Computed values

Within vdW-DF3-opt2, Tl2CdSnSe4 (thallium cadmium tin selenide) (space group #121) is found to have a cell volume per atom of 27.9 A^3/atom. PtSe2 (platinum selenide) (space group #164) was studied in LAK, where its cell volume per atom equals 24.1 A^3/atom. In the lab, PtSe2 (P-3m1) shows a volume of 20.18 Å³/atom (diffraction). Within revPBE+D3, CrB-type ScSi (space group Cmcm) is found to have a cell volume per atom of 17.1 A^3/atom. tetragonal CsAuCl3 perovskite (space group #139) was studied in r2SCAN+D4, where its lattice parameter along the a axis equals 7.403 angstrom and its lattice parameter c equals 10.904 angstrom. Experiment gives it a = 7.495, c = 10.88 Å (tetragonal distorted perovskite, powder X-ray diffraction). Tl2SnS3 (space group C2/m) (on the r2SCAN+rVV10 structure) was studied in DFT-HSE06, where its theoretical lowest direct bandgap equals 1.48 eV. As measured, it has a band gap of 1.44 eV (monoclinic). Ca3WO6 (space group P21/c) was studied in DFT-PBE, where its theoretical bandgap energy equals 3.19 eV. In the lab, it shows a band gap of 3.6 eV (powder, diffuse reflectance). cubic GaV4S8 was studied in DFT-PBE, where its formation energy per atom equals -0.93 eV atom⁻¹. RbPb2Br5 (space group I4/mcm) was studied in DFT-HSE06, where its cell volume per atom equals 34.5 A^3/atom. In the lab, RbPb2Br5 (I4/mcm) shows a volume of 32.05 Å³/atom (diffraction). MoPt2-type VPt2 (space group Immm) was studied in DFT-PBEsol, where its lattice parameter along the a axis equals 2.707 angstrom, its b-axis lattice constant equals 3.784 angstrom and its lattice parameter c equals 8.301 angstrom. Experiment gives it a = 2.724 Å (X-ray powder diffraction, on the paper's own axes). Within BEEF-vdW, melilite-type Sr2MgSi2O7 is found to have a lattice parameter along the a axis of 8.110 angstrom and a lattice parameter c of 5.244 angstrom. When it is measured, a = 8.01, c = 5.164 Å (powder X-ray diffraction). Within BLYP, A15 Mo3Ga (space group #223) is found to have a cell volume per atom of 15.9 A^3/atom. In the lab, it shows a volume of 15.11 Å³/atom (300 K, diffraction). Within r2SCANh, TiOCl (space group #59) is found to have a theoretical bandgap energy of 1.62 eV. Experimentally, it has a band gap of 2.0 eV (orthorhombic FeOCl type, optical spectroscopy). Within MACE-MPA-0 (a learned potential that was trained on PBE), at its own relaxed structure and not DFT's, CaC2-type LuC2 is found to have a cell volume per atom of 12.7 A^3/atom. La4Cu6MnS10 (space group P-1) was studied in DFT-PBEsol, where its formation energy per atom equals -1.23 eV atom⁻¹. Within r2SCANh, scheelite-type BaMoO4 (space group I41/a) is found to have a static k value of 9.2. In experiments on it, the static permittivity is 8.6 (polycrystal, microwave dielectric measurement). Zn2P2S6 (space group #12) was studied in vdW-DF2, where its cell volume per atom equals 22.3 A^3/atom. Within B3LYP, Li2CdGeS4 (space group Pmn21) is found to have a lattice parameter along the a axis of 7.886 angstrom, a b-axis lattice constant of 6.930 angstrom and a lattice parameter c of 6.492 angstrom. In the lab, it shows a = 7.737, b = 6.85, c = 6.369 Å (296 K, diffraction, on the paper's own axes). Within HSEsol, cubic perovskite KMgF3 is found to have a bulk modulus of 78 GPa. In the lab, it shows a bulk modulus of 75.11 GPa (cubic perovskite, 293 K, adiabatic, from single-crystal elastic constants, ultrasonic pulse). Within DFT-r2SCAN, YBCO (Ba2YCu3O7) is found to have a crystal cohesive energy of 5.10 eV atom⁻¹. Within revTPSS, Bi2Ga4O9 (bismuth gallium oxide) (space group #55) is found to have a bulk modulus of 91 GPa. As measured, it has a bulk modulus of 102 GPa (synchrotron powder XRD in diamond anvil cell). Within PBE0, wolframite-type NiWO4 is found to have a cell volume per atom of 10.7 A^3/atom. Experimentally, it has a volume of 10.65 Å³/atom (diffraction). ordoñezite (ZnSb2O6) was studied in DFT-r2SCAN, where its lattice parameter along the a axis equals 4.676 angstrom and its lattice parameter c equals 9.283 angstrom. As measured, it has a = 4.67, c = 9.26 Å (trirutile). MoSi2-type OsAl2 was studied in rev-vdW-DF2, where its theoretical lowest direct bandgap equals 1.20 eV. Within vdW-DF3-opt2, TiNi austenite is found to have a formation energy per atom of -0.38 eV atom⁻¹. As measured, it has a formation enthalpy of -67 kJ/mol (B2). CuCrO2 (space group R-3m) was studied in r2SCAN+D4 (remark: the highest of several in any direction; with HSE06's ε∞), where its LO phonon frequency at Γ equals 778 cm-1. Within MS2, C15 LuFe2 (space group #227) is found to have a cell volume per atom of 14.6 A^3/atom. CeSn3 (space group Pm-3m) was studied in rVV10, where its bulk modulus equals 55 GPa. In experiments on it, the bulk modulus is 54 GPa. Within DFT-PBE, zircon-type YAsO4 is found to have a theoretical bandgap energy of 3.85 eV. Within r2SCANh, Cs2CdGe3S8 (space group #19) is found to have a cell volume per atom of 29.9 A^3/atom. In experiments on it, the volume is 28.32 Å³/atom (293 K, diffraction). HoPO4 (space group #141) was studied in B3LYP, Reuss's bound, as under hydrostatic pressure, where its bulk modulus equals 139 GPa. As measured, HoPO4 (I41/amd) has a bulk modulus of 152 GPa (zircon, single crystal, 300 K, high-pressure single-crystal XRD). Within vdW-DF3-opt2, chalcopyrite CuInS2 (space group I-42d) (remark: without LO-TO splitting) is found to have a highest phonon wavenumber at q = 0 (without LO–TO splitting) of 310 cm-1. In the lab, it shows a highest zone-centre phonon of 328 cm⁻¹ (infrared spectroscopy). Within PBE+U, orthorhombic perovskite TmFeO3 is found to have a formation energy per atom of -2.81 eV atom⁻¹.